Relaxed structures from a DFT study of Pb on Si's site in Si2CN4 (Aea2)

They can include metastable forms and reference structures, such as a clean host or a free molecule. Learned potentials proposed many of the starting structures, and made any amorphous part.

A periodic cell (C12N48PbSi23), relaxed in r2SCAN with forces of up to 0.29 eV/Å left:
84
Lattice="10.9346 0 0 5.4673 -6.963 -7.2743 5.4673 6.963 -7.2743" pbc="T T T"
C 16.356 0.071 -14.375
C 10.746 -0.256 -13.969
N 10.438 0.853 -13.537
N 13.823 -1.114 -11.979
N 19.342 -1.17 -11.924
C 19.093 0.009 -11.905
C 13.677 0.07 -11.802
N 18.825 1.18 -11.827
N 13.522 1.248 -11.569
Si 7.749 -4.209 -9.813
Si 15.917 -2.815 -9.764
Si 13.178 -4.076 -9.713
Si 10.412 -2.776 -9.726
Si 16.938 2.766 -9.748
Si 11.479 2.873 -9.729
Si 8.69 4.091 -9.686
Si 14.259 4.216 -9.692
N 10.66 -1.124 -9.476
C 16.468 -0.051 -9.493
C 10.917 0.055 -9.495
N 11.164 1.235 -9.454
N 16.494 1.151 -9.536
N 16.442 -1.256 -9.388
N 17.09 -3.96 -9.237
N 11.668 -3.694 -8.968
N 8.911 -3.227 -8.979
N 14.418 -3.136 -8.955
N 7.517 3.059 -8.959
N 12.986 3.288 -8.987
N 15.748 3.729 -8.968
N 10.235 3.804 -8.975
Si 11.501 -4.084 -7.297
Si 8.763 -2.878 -7.291
Si 14.154 -2.677 -7.295
Si 7.709 2.721 -7.28
Si 13.146 2.912 -7.319
Si 15.947 4.02 -7.3
Si 10.384 4.201 -7.315
Pb 5.826 -4.46 -7.228
N 13.517 -1.118 -7.213
N 11.088 -5.703 -7.064
C 13.526 0.087 -7.149
N 10.676 5.847 -7.086
N 8.223 -1.292 -7.025
C 8.203 -0.085 -7.045
N 8.176 1.122 -7.002
N 13.507 1.286 -7.039
N 5.596 5.595 -7.035
N 10.313 -3.079 -6.554
N 11.646 3.294 -6.569
N 8.88 3.784 -6.566
N 14.405 3.824 -6.571
N 7.74 -3.971 -6.471
N 13.022 -3.763 -6.548
N 15.639 -2.822 -6.466
N 6.174 3.008 -6.532
Si 13.132 -4.141 -4.871
Si 10.44 -2.739 -4.866
Si 11.481 2.891 -4.909
Si 8.742 4.215 -4.907
Si 14.25 4.174 -4.9
Si 7.735 -4.112 -4.781
Si 4.895 -2.709 -4.782
Si 6.05 2.814 -4.83
C 10.951 0.074 -4.671
N 11.046 1.274 -4.704
N 10.85 -1.126 -4.58
C 5.452 0.044 -4.397
N 5.752 1.207 -4.436
N 5.15 -1.117 -4.268
N 13.035 3.179 -4.195
N 10.271 3.889 -4.176
N 11.623 -3.75 -4.126
N 6.169 -3.706 -4.134
N 3.406 -3.214 -4.077
N 8.923 -3.066 -4.098
N 7.557 3.25 -4.112
N 4.821 3.812 -4.133
N 2.714 1.135 -2.296
C 2.732 -0.072 -2.238
C 8.297 0.072 -2.158
N 8.067 1.255 -2.173
N 2.739 -1.272 -2.116
N 8.546 -1.107 -2.074

A periodic cell (C12N48PbSi23, charge +2, atomic moments summing to 1.4 μB), relaxed in r2SCAN with forces of up to 0.14 eV/Å left:
84
Lattice="10.9346 0 0 5.4673 -6.963 -7.2743 5.4673 6.963 -7.2743" pbc="T T T"
C 16.452 0.02 -14.298
N 19.211 1.315 -12.013
C 13.714 0.032 -11.862
C 19.11 0.101 -11.893
N 13.332 1.188 -11.858
N 14.061 -1.121 -11.832
N 19.109 -1.093 -11.767
N 10.222 -2.965 -11.323
N 17.051 3.037 -11.334
Si 7.842 -4.368 -9.777
Si 13.08 -4.12 -9.668
Si 16.921 2.601 -9.662
Si 14.223 4.163 -9.68
Si 15.89 -3.034 -9.623
Si 10.326 -2.736 -9.614
Si 11.464 2.85 -9.648
Si 8.679 4.06 -9.578
N 16.623 0.908 -9.459
N 11.19 1.194 -9.501
C 16.593 -0.302 -9.38
C 10.874 0.038 -9.371
N 16.585 -1.524 -9.265
N 10.553 -1.115 -9.21
N 17.04 -4.49 -9.149
N 11.578 -3.706 -8.917
N 14.38 -3.279 -8.868
N 8.795 -3.231 -8.917
N 7.491 3.012 -8.887
N 12.968 3.275 -8.924
N 15.714 3.644 -8.942
N 10.223 3.745 -8.886
N 16.443 -5.561 -8.614
N 16.406 6.059 -7.789
Si 15.923 4.282 -7.371
Si 13.214 2.952 -7.25
Si 11.447 -4.108 -7.247
Si 8.631 -2.837 -7.242
Si 14.196 -2.699 -7.233
N 13.855 -1.034 -7.236
Si 7.651 2.811 -7.178
Si 10.423 4.158 -7.23
C 13.785 0.164 -7.108
N 11.249 -5.764 -6.978
N 8.239 -1.216 -6.951
N 13.73 1.368 -6.954
N 10.739 5.802 -7.013
C 8.029 -0.025 -6.903
N 7.807 1.161 -6.796
N 7.479 -3.872 -6.479
N 12.912 -3.599 -6.471
N 10.155 -3.238 -6.491
N 11.686 3.234 -6.49
N 6.186 3.459 -6.471
N 8.925 3.748 -6.464
N 14.404 4.063 -6.539
N 15.616 -3.063 -6.36
Pb 5.163 -5.286 -5.934
Si 11.515 2.764 -4.851
Si 7.657 -4.09 -4.787
Si 13.121 -4.031 -4.82
Si 10.407 -2.879 -4.815
Si 5.962 3.023 -4.81
Si 8.784 4.156 -4.795
Si 14.172 4.275 -4.822
Si 4.864 -2.588 -4.745
N 10.882 -1.276 -4.576
C 11.043 -0.08 -4.64
N 11.225 1.113 -4.635
N 5.518 1.396 -4.646
C 5.389 0.204 -4.541
N 5.25 -0.992 -4.381
N 6.094 -3.706 -4.078
N 8.888 -3.167 -4.062
N 13.033 3.166 -4.105
N 3.358 -3.068 -3.993
N 7.484 3.307 -4.046
N 10.268 3.662 -4.038
N 2.985 1.05 -2.369
N 8.535 -1.144 -2.156
C 8.182 0.012 -2.227
N 7.852 1.171 -2.245
C 2.909 -0.139 -2.149
N 2.819 -1.305 -1.867
C 11.126 0.163 -1.05

A periodic cell (C12N48PbSi23, charge -2), relaxed in r2SCAN with forces of up to 0.18 eV/Å left:
84
Lattice="10.9346 0 0 5.4673 -6.963 -7.2743 5.4673 6.963 -7.2743" pbc="T T T"
C 16.366 0.042 -14.39
C 10.95 -0.55 -13.232
N 10.959 0.221 -12.324
N 13.819 -1.136 -11.981
N 19.164 -1.224 -11.863
C 19.043 -0.023 -11.923
N 18.844 1.165 -11.925
C 13.731 0.057 -11.814
N 13.689 1.246 -11.59
Si 7.669 -4.141 -9.796
Si 15.909 -2.784 -9.76
Si 13.166 -4.077 -9.738
Si 10.396 -2.78 -9.737
Si 11.505 2.835 -9.735
Si 16.938 2.857 -9.743
Si 8.74 4.117 -9.723
Si 14.241 4.204 -9.727
N 16.184 -1.13 -9.488
C 10.935 0.038 -9.465
C 16.359 0.057 -9.511
N 16.517 1.254 -9.469
N 10.682 -1.141 -9.446
N 11.178 1.216 -9.357
N 17.114 -3.76 -9.198
N 11.649 -3.719 -8.998
N 8.911 -3.231 -8.998
N 14.385 -3.137 -8.988
N 7.528 3.14 -8.977
N 13.016 3.237 -8.985
N 10.267 3.794 -8.986
N 15.756 3.849 -8.983
Pb 5.688 -5.006 -7.325
Si 11.482 -4.091 -7.322
Si 8.69 -2.939 -7.298
Si 14.216 -2.744 -7.298
Si 7.68 2.746 -7.306
Si 13.163 2.877 -7.311
Si 10.397 4.165 -7.319
Si 15.941 4.178 -7.297
N 13.62 -1.15 -7.173
N 11.084 -5.729 -7.113
N 8.244 -1.292 -7.068
C 8.171 -0.09 -7.097
C 13.587 0.052 -7.124
N 8.099 1.122 -7.069
N 10.707 5.814 -7.071
N 13.536 1.256 -7.02
N 5.481 5.748 -7.04
N 12.999 -3.773 -6.574
N 10.287 -3.106 -6.581
N 6.155 3.07 -6.564
N 11.643 3.244 -6.572
N 8.885 3.762 -6.581
N 14.393 3.831 -6.586
N 7.664 -4.007 -6.518
N 15.665 -3.007 -6.519
Si 7.731 -4.156 -4.859
Si 13.146 -4.138 -4.896
Si 4.944 -2.808 -4.886
Si 10.42 -2.764 -4.901
Si 6.016 2.816 -4.872
Si 11.478 2.881 -4.891
Si 8.737 4.202 -4.92
Si 14.223 4.161 -4.914
C 10.919 0.065 -4.685
N 11.001 1.268 -4.672
N 10.824 -1.137 -4.643
N 5.253 -1.172 -4.459
C 5.461 0.011 -4.521
N 5.663 1.205 -4.502
N 13.056 3.109 -4.227
N 4.807 3.828 -4.15
N 10.26 3.89 -4.192
N 6.195 -3.756 -4.125
N 11.64 -3.731 -4.142
N 3.442 -3.235 -4.101
N 8.915 -3.092 -4.127
N 7.538 3.219 -4.146
N 2.875 -1.222 -2.207
N 8.375 -1.135 -2.178
C 2.707 -0.027 -2.243
C 8.224 0.059 -2.213
N 2.527 1.165 -2.218
N 8.068 1.255 -2.186

A periodic cell (C12N48PbSi23, charge -1, atomic moments summing to 0.7 μB), relaxed in r2SCAN:
84
Lattice="10.9346 0 0 5.4673 -6.963 -7.2743 5.4673 6.963 -7.2743" pbc="T T T"
C 16.341 0.064 -14.39
C 10.984 -0.452 -13.475
N 10.918 0.539 -12.772
N 13.77 -1.116 -11.968
N 19.299 -1.196 -11.874
C 19.068 -0.012 -11.928
N 18.798 1.161 -11.927
C 13.7 0.079 -11.797
N 13.635 1.265 -11.569
Si 7.702 -4.177 -9.809
Si 15.909 -2.786 -9.76
Si 16.932 2.823 -9.752
Si 13.176 -4.068 -9.725
Si 10.404 -2.785 -9.745
Si 11.489 2.863 -9.735
Si 8.707 4.093 -9.712
Si 14.242 4.217 -9.711
N 10.676 -1.133 -9.517
C 10.924 0.048 -9.512
C 16.404 0.017 -9.507
N 16.48 1.22 -9.525
N 16.318 -1.18 -9.425
N 11.162 1.228 -9.429
N 17.103 -3.839 -9.226
N 11.658 -3.702 -8.989
N 8.912 -3.234 -8.999
N 14.395 -3.112 -8.978
N 7.516 3.093 -8.967
N 12.996 3.265 -8.983
N 10.243 3.802 -8.98
N 15.748 3.798 -8.975
Pb 5.727 -4.808 -7.27
Si 11.481 -4.081 -7.317
Si 8.707 -2.921 -7.302
Si 14.189 -2.715 -7.296
Si 7.697 2.717 -7.294
Si 13.141 2.897 -7.314
Si 15.947 4.053 -7.293
Si 10.375 4.19 -7.317
N 13.599 -1.131 -7.162
N 11.073 -5.711 -7.109
N 8.223 -1.297 -7.075
C 8.207 -0.092 -7.09
C 13.563 0.072 -7.121
N 10.666 5.838 -7.073
N 8.196 1.12 -7.049
N 13.506 1.274 -7.026
N 5.642 5.581 -6.991
N 13 -3.763 -6.569
N 10.286 -3.092 -6.575
N 6.151 2.967 -6.551
N 11.633 3.277 -6.57
N 8.865 3.782 -6.574
N 14.394 3.829 -6.582
N 7.673 -3.983 -6.499
N 15.655 -2.958 -6.502
Si 13.126 -4.14 -4.894
Si 10.422 -2.74 -4.894
Si 11.467 2.902 -4.895
Si 8.726 4.224 -4.914
Si 14.241 4.16 -4.908
Si 7.73 -4.123 -4.827
Si 4.913 -2.779 -4.846
Si 6.042 2.783 -4.843
C 10.92 0.087 -4.683
N 11.008 1.289 -4.668
N 10.822 -1.115 -4.642
C 5.449 0.014 -4.454
N 5.138 -1.147 -4.416
N 5.752 1.182 -4.404
N 13.041 3.149 -4.217
N 4.817 3.797 -4.154
N 10.259 3.921 -4.188
N 6.188 -3.71 -4.122
N 11.628 -3.723 -4.138
N 3.425 -3.257 -4.09
N 8.916 -3.065 -4.115
N 7.55 3.23 -4.131
C 2.701 -0.056 -2.257
N 2.596 1.146 -2.256
N 2.788 -1.258 -2.195
C 8.267 0.078 -2.177
N 8.102 1.273 -2.154
N 8.442 -1.114 -2.126

A periodic cell (C12N48PbSi23, charge +1, atomic moments summing to 0.7 μB), relaxed in r2SCAN with forces of up to 0.12 eV/Å left:
84
Lattice="10.9346 0 0 5.4673 -6.963 -7.2743 5.4673 6.963 -7.2743" pbc="T T T"
C 16.452 0.022 -14.296
N 19.194 1.309 -12.013
C 13.701 0.043 -11.854
C 19.114 0.098 -11.893
N 14.026 -1.116 -11.85
N 19.125 -1.097 -11.765
N 13.344 1.207 -11.824
N 10.223 -2.972 -11.324
N 17.055 3.037 -11.333
Si 7.78 -4.351 -9.75
Si 13.083 -4.122 -9.673
Si 16.917 2.593 -9.657
Si 14.235 4.158 -9.669
Si 15.92 -3.103 -9.623
Si 10.321 -2.743 -9.618
Si 11.466 2.862 -9.644
Si 8.676 4.077 -9.577
N 16.63 0.898 -9.462
N 11.172 1.205 -9.495
C 16.584 -0.319 -9.396
C 10.871 0.043 -9.377
N 16.559 -1.537 -9.288
N 17.035 -4.475 -9.194
N 10.564 -1.115 -9.224
N 11.583 -3.702 -8.916
N 14.388 -3.299 -8.873
N 8.797 -3.225 -8.915
N 7.494 3.017 -8.892
N 12.973 3.269 -8.917
N 15.718 3.639 -8.938
N 10.223 3.759 -8.883
N 16.518 -5.574 -8.482
N 16.383 6.055 -7.685
Si 15.932 4.34 -7.379
Si 11.45 -4.103 -7.247
Si 8.631 -2.838 -7.243
Si 14.212 -2.716 -7.242
N 13.86 -1.048 -7.245
Si 7.641 2.821 -7.182
Si 13.221 2.949 -7.241
Si 10.422 4.157 -7.224
C 13.783 0.15 -7.116
N 11.242 -5.76 -6.982
N 13.719 1.352 -6.961
N 10.745 5.804 -7.007
N 8.246 -1.213 -6.948
C 8.035 -0.021 -6.907
N 7.815 1.166 -6.803
N 7.49 -3.868 -6.46
N 12.917 -3.6 -6.471
N 10.159 -3.234 -6.489
N 11.686 3.232 -6.491
N 6.177 3.456 -6.478
N 8.918 3.753 -6.471
N 14.407 4.054 -6.538
N 15.625 -3.076 -6.361
Pb 5.234 -5.321 -6.008
Si 7.661 -4.074 -4.77
Si 13.128 -4.039 -4.82
Si 10.415 -2.876 -4.81
Si 11.51 2.775 -4.841
Si 5.96 3.023 -4.821
Si 8.781 4.162 -4.799
Si 14.172 4.268 -4.824
Si 4.868 -2.603 -4.749
C 11.043 -0.078 -4.657
N 11.214 1.114 -4.681
N 10.894 -1.276 -4.58
C 5.384 0.202 -4.554
N 5.52 1.394 -4.649
N 5.241 -0.995 -4.408
N 6.11 -3.68 -4.061
N 8.899 -3.161 -4.053
N 13.029 3.177 -4.101
N 7.482 3.306 -4.051
N 10.256 3.677 -4.055
N 3.362 -3.072 -3.992
N 2.983 1.072 -2.367
N 7.838 1.166 -2.254
N 8.516 -1.15 -2.161
C 2.897 -0.116 -2.152
C 8.173 0.007 -2.231
N 2.813 -1.289 -1.88
C 11.067 0.145 -1.03

A periodic cell (C12N48PbSi23, charge -2), relaxed in r2SCAN with forces of up to 0.17 eV/Å left:
84
Lattice="10.9346 0 0 5.4673 -6.963 -7.2743 5.4673 6.963 -7.2743" pbc="T T T"
N 12.841 0.086 -14.302
C 16.334 0.084 -14.346
N 18.892 1.207 -11.97
C 19.099 0.022 -11.927
N 19.297 -1.162 -11.822
N 13.87 -1.096 -11.73
C 13.657 0.096 -11.721
N 13.455 1.279 -11.577
Si 7.667 -4.193 -9.781
Si 13.132 -4.068 -9.685
Si 15.918 -2.89 -9.687
Si 10.345 -2.784 -9.701
Si 16.886 2.777 -9.701
Si 11.412 2.887 -9.708
Si 8.649 4.127 -9.681
Si 14.192 4.194 -9.678
N 10.646 -1.129 -9.484
C 16.442 -0.066 -9.465
C 10.864 0.056 -9.479
N 16.514 1.144 -9.471
N 16.379 -1.267 -9.405
N 11.072 1.246 -9.419
N 17.06 -3.999 -9.156
N 11.61 -3.694 -8.952
N 8.849 -3.21 -8.958
N 12.922 3.272 -8.952
N 14.374 -3.154 -8.929
N 7.465 3.12 -8.924
N 15.681 3.74 -8.937
N 10.176 3.818 -8.932
Si 11.434 -4.053 -7.276
Si 8.643 -2.878 -7.265
Si 14.144 -2.654 -7.27
N 13.413 -1.105 -7.322
Si 13.083 2.906 -7.28
Si 15.873 4.132 -7.26
Si 10.33 4.22 -7.271
Pb 5.601 -4.941 -7.151
C 13.451 0.091 -7.177
Si 7.651 2.791 -7.238
N 8.279 -1.206 -7.098
N 11.055 -5.689 -7.045
C 8.203 -0.009 -7.048
N 13.469 1.287 -6.995
N 10.709 5.851 -7.046
C 6.434 6.314 -6.989
N 8.148 1.201 -6.946
N 5.328 5.709 -6.925
N 14.324 3.842 -6.552
N 7.554 -3.843 -6.463
N 12.947 -3.705 -6.531
N 10.229 -3.085 -6.532
N 15.587 -2.742 -6.463
N 6.113 3.074 -6.517
N 11.568 3.268 -6.541
N 8.817 3.862 -6.513
Si 13.096 -4.105 -4.87
Si 11.439 2.883 -4.865
Si 14.197 4.184 -4.88
Si 7.636 -4.08 -4.826
Si 10.368 -2.772 -4.845
Si 4.849 -2.689 -4.824
Si 5.997 2.834 -4.823
Si 8.71 4.25 -4.829
N 11.051 1.24 -4.681
N 10.795 -1.155 -4.555
C 10.924 0.043 -4.644
N 5.726 1.211 -4.479
C 5.429 0.047 -4.386
N 5.147 -1.113 -4.212
N 12.983 3.211 -4.18
N 11.574 -3.781 -4.101
N 6.092 -3.7 -4.101
N 3.37 -3.213 -4.057
N 8.858 -3.087 -4.075
N 7.498 3.263 -4.086
N 4.761 3.801 -4.105
N 10.222 3.845 -4.124
N 2.783 1.167 -2.492
C 2.753 -0.029 -2.35
N 2.731 -1.23 -2.219
C 8.208 0.06 -2.165
N 8.002 1.249 -2.162
N 8.417 -1.126 -2.111

A periodic cell (C24N96PbSi47), relaxed in r2SCAN with forces of up to 0.18 eV/Å left:
168
Lattice="0 -13.9259 0 0 0 -14.5487 10.9346 -6.963 -7.2743" pbc="T T T"
C 10.733 -7.267 -21.226
N 10.144 -16.826 -21.005
N 10.451 -20.082 -20.786
Si 7.637 -18.096 -19.384
Si 8.765 -9.792 -19.414
Si 10.344 -16.681 -19.326
N 8.419 -8.16 -19.183
C 8.154 -6.983 -19.156
N 7.879 -5.814 -19.077
C 10.903 -13.922 -18.95
N 10.611 -15.086 -18.847
N 7.538 -10.747 -18.661
N 10.277 -10.154 -18.666
N 8.854 -17.162 -18.603
Si 7.699 -11.127 -16.99
Si 4.947 -9.814 -16.976
Si 10.42 -9.767 -16.991
Si 5.977 -4.175 -16.969
Si 8.689 -16.774 -16.943
C 10.929 -20.862 -16.763
N 8.093 -12.755 -16.755
N 10.764 -8.131 -16.752
N 8.248 -15.162 -16.658
C 8.173 -13.959 -16.735
N 5.292 -8.189 -16.677
C 5.435 -6.992 -16.728
N 5.57 -5.795 -16.716
N 7.491 -17.771 -16.209
N 10.231 -17.091 -16.229
N 6.18 -10.78 -16.238
N 3.43 -10.215 -16.242
N 8.91 -10.148 -16.238
N 4.77 -3.2 -16.217
Si 10.39 -16.731 -14.56
Si 6.036 -11.12 -14.554
Si 3.292 -9.88 -14.552
Si 8.756 -9.789 -14.561
Si 7.653 -18.092 -14.534
Si 4.921 -16.756 -14.547
Pb 0.358 -11.473 -14.502
Si 2.244 -4.267 -14.543
N 5.262 -15.122 -14.289
N 10.745 -15.103 -14.289
C 5.453 -13.931 -14.31
C 10.93 -13.912 -14.327
N 5.639 -12.739 -14.269
N 2.779 -8.285 -14.285
N 8.364 -8.169 -14.295
C 2.748 -7.078 -14.316
C 8.195 -6.976 -14.291
N 2.714 -5.871 -14.287
N 0.087 -1.421 -14.294
N 8.023 -5.784 -14.223
N 6.146 -17.707 -13.788
N 8.873 -17.102 -13.818
N 7.554 -10.772 -13.81
N 4.846 -10.107 -13.825
N 10.269 -10.131 -13.806
N 0.703 -3.998 -13.798
N 3.41 -3.221 -13.801
N 2.261 -10.965 -13.733
Si 8.722 -16.735 -12.146
Si 7.696 -11.097 -12.126
Si 4.963 -9.755 -12.143
Si 10.434 -9.785 -12.129
Si 0.568 -4.191 -12.093
Si 5.993 -4.123 -12.111
Si 3.27 -2.8 -12.138
Si 2.249 -11.123 -12.047
N 2.889 -15.095 -11.932
N 8.349 -15.112 -11.86
C 8.206 -13.915 -11.879
N 10.842 -8.17 -11.852
N 5.329 -8.13 -11.873
C 5.468 -6.933 -11.876
C 2.724 -13.911 -11.783
N 8.064 -12.719 -11.832
N 5.605 -5.737 -11.813
N 0.258 -5.792 -11.692
N 2.549 -12.732 -11.579
N 7.516 -17.701 -11.372
N 10.246 -17.09 -11.433
N 0.688 -10.703 -11.395
N 6.179 -10.723 -11.39
N 3.458 -10.108 -11.366
N 8.913 -10.121 -11.382
N 2.071 -3.762 -11.367
N 4.787 -3.133 -11.376
Si 7.668 -18.079 -9.699
Si 10.411 -16.812 -9.749
Si 4.945 -16.704 -9.699
Si 0.527 -11.078 -9.713
Si 6.019 -11.072 -9.715
Si 8.781 -9.79 -9.699
Si 3.288 -9.74 -9.698
Si 2.226 -4.112 -9.691
C 5.482 -13.887 -9.467
N 10.877 -15.232 -9.388
N 5.289 -15.077 -9.435
N 0.153 -12.704 -9.439
N 5.674 -12.699 -9.433
N 2.928 -8.117 -9.422
N 8.526 -8.146 -9.385
C 8.258 -6.971 -9.449
C 2.769 -6.922 -9.445
N 8.005 -5.792 -9.448
N 2.613 -5.728 -9.405
N 2.046 -10.7 -8.971
N 7.526 -10.707 -8.959
N 10.269 -10.264 -8.959
N 4.803 -10.111 -8.959
N 0.707 -3.753 -8.954
N 6.166 -17.672 -8.946
N 8.924 -17.163 -8.932
N 3.435 -3.136 -8.944
Si 8.658 -16.681 -7.279
Si 2.209 -11.074 -7.301
Si 7.676 -11.088 -7.29
Si 10.458 -9.964 -7.284
Si 4.958 -9.755 -7.288
Si 0.549 -4.132 -7.286
Si 5.984 -4.12 -7.271
Si 3.271 -2.783 -7.269
N 8.049 -15.111 -7.209
C 8.061 -13.908 -7.137
N 2.878 -15.091 -6.993
C 2.734 -13.895 -7.05
N 2.588 -12.7 -7.046
N 8.054 -12.709 -7.02
N 5.336 -8.135 -7.005
C 5.454 -6.936 -7.049
N 0.178 -5.758 -7.029
N 5.569 -5.737 -7.034
N 0.691 -10.726 -6.555
N 3.439 -10.113 -6.558
N 7.505 -17.729 -6.516
N 6.173 -10.722 -6.534
N 8.924 -10.167 -6.537
N 2.062 -3.773 -6.535
N 4.782 -3.137 -6.514
Si 0.54 -11.107 -4.886
Si 6.023 -11.1 -4.863
Si 3.292 -9.78 -4.881
Si 2.215 -4.155 -4.868
Si 4.925 -16.73 -4.83
C 0.031 -13.934 -4.644
C 5.464 -13.917 -4.608
N 0.158 -12.736 -4.649
N 5.645 -12.726 -4.622
N 2.901 -8.167 -4.581
C 2.753 -6.972 -4.631
N 2.604 -5.777 -4.617
N 5.279 -15.106 -4.533
N 2.089 -10.785 -4.177
N 6.129 -17.708 -4.088
N 4.8 -10.142 -4.113
N 0.696 -3.826 -4.114
N 3.411 -3.188 -4.094
Si 2.263 -11.193 -2.519
Si 0.553 -4.244 -2.453
Si 3.245 -2.885 -2.409
C 2.751 -14.009 -2.211
N 2.689 -12.805 -2.246
C 0.057 -7.071 -2.204
N 0.176 -5.874 -2.234
N 2.805 -15.208 -2.102
N 0.671 -10.96 -1.947
N 2.06 -3.906 -1.676

A periodic cell (C24N96PbSi47, charge -2), relaxed in r2SCAN:
168
Lattice="0 -13.9259 0 0 0 -14.5487 10.9346 -6.963 -7.2743" pbc="T T T"
N 10.88 -8.22 -21.55
N 10.176 -17.028 -21.031
C 10.922 -7.568 -20.46
Si 7.655 -18.108 -19.405
Si 10.393 -16.786 -19.404
Si 8.712 -9.81 -19.404
C 8.094 -7.025 -19.164
N 7.909 -5.835 -19.161
N 8.202 -8.228 -19.11
N 10.719 -15.152 -18.987
C 10.907 -13.965 -19.046
N 7.523 -10.827 -18.655
N 10.236 -10.151 -18.657
N 8.878 -17.188 -18.617
Si 8.722 -16.801 -16.968
Si 7.672 -11.155 -16.976
Si 4.927 -9.819 -16.961
Si 10.388 -9.766 -16.987
Si 5.98 -4.174 -16.975
N 8.324 -15.175 -16.693
C 8.185 -13.978 -16.723
N 8.04 -12.78 -16.688
N 5.293 -8.188 -16.687
N 10.71 -8.147 -16.667
C 5.447 -6.995 -16.731
N 5.598 -5.798 -16.713
N 7.491 -17.754 -16.215
N 10.241 -17.132 -16.222
N 6.161 -10.785 -16.229
N 3.428 -10.211 -16.232
N 8.884 -10.174 -16.23
N 4.763 -3.21 -16.221
Si 10.39 -16.757 -14.558
Pb 0.225 -12.047 -14.567
Si 8.725 -9.799 -14.56
Si 7.646 -18.088 -14.541
Si 4.899 -16.771 -14.547
Si 5.995 -11.12 -14.546
Si 3.207 -9.935 -14.53
Si 2.188 -4.248 -14.544
N 5.255 -15.138 -14.288
N 10.738 -15.115 -14.31
C 5.438 -13.945 -14.312
C 10.91 -13.923 -14.336
N 5.63 -12.755 -14.28
N 2.796 -8.281 -14.296
N 8.332 -8.177 -14.293
C 2.698 -7.081 -14.331
C 8.176 -6.982 -14.306
N 2.611 -5.87 -14.311
N 8.015 -5.788 -14.255
N 6.135 -17.717 -13.794
N 8.867 -17.112 -13.816
N 2.177 -11.002 -13.757
N 7.522 -10.774 -13.803
N 4.808 -10.119 -13.821
N 10.241 -10.136 -13.801
N 0.661 -3.93 -13.804
N 3.393 -3.239 -13.799
N 0.028 -13.777 -12.266
Si 8.716 -16.736 -12.141
Si 2.237 -11.165 -12.1
Si 7.67 -11.097 -12.12
Si 4.925 -9.775 -12.144
Si 10.401 -9.767 -12.125
Si 0.512 -4.197 -12.115
Si 5.982 -4.139 -12.115
Si 3.239 -2.813 -12.136
C 10.916 -20.866 -11.909
N 2.926 -15.109 -11.895
N 8.295 -15.114 -11.907
C 8.171 -13.917 -11.899
N 5.327 -8.151 -11.877
N 10.772 -8.14 -11.877
C 5.469 -6.956 -11.889
C 2.801 -13.913 -11.761
N 8.039 -12.72 -11.834
N 5.615 -5.76 -11.836
N 0.155 -5.804 -11.744
N 2.737 -12.723 -11.564
N 7.5 -17.702 -11.379
N 10.233 -17.048 -11.421
N 0.704 -10.769 -11.366
N 6.154 -10.733 -11.383
N 3.425 -10.102 -11.371
N 8.889 -10.129 -11.375
N 2.027 -3.784 -11.376
N 4.759 -3.175 -11.377
Si 7.66 -18.053 -9.698
Si 10.412 -16.769 -9.708
Si 4.918 -16.725 -9.708
Si 0.545 -11.126 -9.703
Si 6.003 -11.087 -9.708
Si 3.271 -9.761 -9.706
Si 8.742 -9.773 -9.691
Si 2.191 -4.126 -9.702
N 5.28 -15.095 -9.458
N 10.686 -15.109 -9.454
C 5.458 -13.903 -9.474
C 10.871 -13.924 -9.478
N 8.333 -8.152 -9.457
C 8.169 -6.959 -9.474
C -0.001 -13.923 -9.424
N 5.638 -12.713 -9.428
N 2.918 -8.13 -9.409
C 2.748 -6.938 -9.443
N 7.992 -5.767 -9.441
N 2.584 -5.743 -9.408
N 0.218 -12.742 -9.316
N 6.136 -17.687 -8.957
N 7.516 -10.739 -8.955
N 4.792 -10.118 -8.958
N 0.679 -3.767 -8.954
N 3.405 -3.151 -8.95
N 8.885 -17.126 -8.95
N 2.053 -10.717 -8.946
N 10.25 -10.132 -8.947
Si 8.731 -16.742 -7.259
Si 2.204 -11.082 -7.277
Si 7.673 -11.115 -7.28
Si 4.951 -9.769 -7.285
Si 10.432 -9.798 -7.254
Si 0.52 -4.137 -7.284
Si 5.98 -4.127 -7.282
Si 3.248 -2.8 -7.272
N 8.172 -15.14 -7.115
C 8.106 -13.941 -7.094
C 5.449 -6.948 -7.059
N 2.866 -15.104 -6.999
C 2.728 -13.905 -7.035
N 2.595 -12.709 -7.008
N 8.012 -12.739 -7.019
N 5.325 -8.146 -7.011
N 0.146 -5.766 -7.03
N 5.563 -5.749 -7.049
N 7.486 -17.731 -6.528
N 0.688 -10.73 -6.53
N 6.157 -10.742 -6.531
N 8.89 -10.175 -6.523
N 3.434 -10.113 -6.548
N 2.033 -3.779 -6.527
N 4.76 -3.163 -6.523
Si 6 -11.121 -4.859
Si 3.29 -9.787 -4.869
Si 2.185 -4.148 -4.851
Si 4.922 -16.758 -4.84
Si 0.53 -11.075 -4.844
N 5.278 -15.13 -4.567
C 5.432 -13.935 -4.62
N 0.119 -12.708 -4.618
N 5.579 -12.739 -4.613
N 2.899 -8.164 -4.584
C 2.722 -6.973 -4.624
N 2.542 -5.78 -4.607
N 2.098 -10.792 -4.181
N 6.138 -17.723 -4.097
N 4.802 -10.134 -4.106
N 0.679 -3.776 -4.099
N 3.409 -3.202 -4.095
Si 2.184 -11.116 -2.479
Si 0.511 -4.154 -2.42
Si 3.242 -2.852 -2.412
N 2.878 -15.157 -2.162
C 2.715 -13.961 -2.219
N 2.553 -12.769 -2.22
N 0.102 -5.764 -2.178
N 0.69 -10.774 -1.877
N 2.038 -3.842 -1.672
